Calculated properties

According to r2SCAN, NiS (P4<sub>2</sub>/mmc, #131) (without spin polarization) has a bulk modulus B<sub>0</sub> of 119 GPa. Experimentally, NiS (NiAs type, P63/mmc) has a bulk modulus of 156 GPa (diamond-anvil powder XRD).
According to r2SCAN, LiHf<sub>3</sub>N<sub>4</sub> (I-43m, #217) has a bulk modulus B<sub>0</sub> of 212 GPa.
At the r2SCAN level, spinel ZnIn2O4 (Fd-3m) shows a bulk modulus B<sub>0</sub> of 157 GPa.
According to r2SCAN, BaAg4Al4 (I422) has a bulk modulus B<sub>0</sub> of 74 GPa.
According to r2SCAN, CrMnSi<sub>4</sub> (P4/mmm, #123) has a bulk modulus B<sub>0</sub> of 205 GPa.
At the r2SCAN level, LiFeAs (P4/nmm, #129) shows a bulk modulus B<sub>0</sub> of 51 GPa. Measurements on LiFeAs (P4/nmm) find a bulk modulus of 57.3 GPa (powder, X-ray diffraction in a helium-loaded diamond anvil cell).
At the r2SCAN+U level, Na<sub>2</sub>PbNiO<sub>4</sub> (P4<sub>1</sub>22, #91) shows a bulk modulus B<sub>0</sub> of 111 GPa.
According to r2SCAN+U, KVO<sub>2</sub> (C2/m, #12) has a bulk modulus B<sub>0</sub> of 119 GPa.
At the r2SCAN+rVV10 level, hexagonal NaSc₂ZrO₂N₂ (#194) shows a bulk modulus B<sub>0</sub> of 160 GPa.
According to r2SCAN+rVV10, POF3 (P-3m1) has a bulk modulus B<sub>0</sub> of 12 GPa.
At the PBEsol level, CoBeB<sub>3</sub> (Pmn2<sub>1</sub>, #31) shows a bulk modulus B<sub>0</sub> of 230 GPa.
According to r2SCAN, Mn<sub>4</sub>BeB<sub>3</sub> (Imm2, #44) has a bulk modulus B<sub>0</sub> of 180 GPa.